Calculated properties

| compound | symmetry | system | theory | result | lab value |
|---|---|---|---|---|---|
| Bi₃AlSc₂ | P6̄m2 | - | GGA-PBE | density of states within about 0.2 eV of the Fermi level 0.395 states/eV per atom | - |
| Ag2Se | I4/mmm | +0.5% biaxial strain in the (001) plane | GGA-PBE | lattice constant a 4.583 Å; lattice constant c 6.369 Å; density 7.318 g/cm³; mean distance to the nearest neighbour 2.790 Å; shortest distance from Ag to its first shell of neighbours 2.790 Å; longest distance from Ag to its first shell of neighbours 2.790 Å | unstrained Ag2Se (orthorhombic, P212121): density = 8.2 g/cm³ |
| zinc-blende AlAs | F-43m | - | r2SCAN meta-GGA | Poisson's ratio (Hill average) 0.255; Vickers hardness (empirical estimate) 6.764 GPa; longitudinal speed of sound in a polycrystal 6.076 km/s; transverse speed of sound in a polycrystal 3.486 km/s; elastic Debye temperature 405.6 K | Poisson's ratio = 0.26 (zincblende), Vickers hardness = 5 GPa (zincblende), longitudinal speed of sound = 5.7 km/s (approximate, derived from GaAs/AlAs superlattice line frequencies with elastic model, along growth axis, Raman folded acoustic phonons), Debye temperature = 417 K (cubic, 300 K) |
| NiMnP₂S₆ | C2 | (001) biaxial strain, ε = +2.4% | rev-vdW-DF2 | net moment 0.30 μB/atom | - |
| rutile iron(II) fluoride | - | (001) biaxial strain, ε = -1% | r2SCAN meta-GGA | largest spin moment on one atom 3.682 μB; energy relative to the unstrained cell 1.271 meV/atom; mean in-plane stress, positive in tension -1.365 GPa | unstrained FeF2 (rutile, P42/mnm): ordered moment = 4.05 μB (powder, for Fe, neutron diffraction) |
| AgYCs₂F₆ | Fm3̄m | (110) biaxial strain, ε = +1.5% | GGA-PBE | mean electronic relative permittivity 2.426; long-wavelength refractive index (mean over directions) 1.557 | - |
| Al₂In₄P₃As₃ | Pmm2 | (001) biaxial strain, ε = -2% | HSE06@PBE | computed band gap 1.41 eV | - |
| CsSrBr₃ (cesium strontium bromide) | Pnma | - | DFT-LDA | volume 34.7 Å³/atom | - |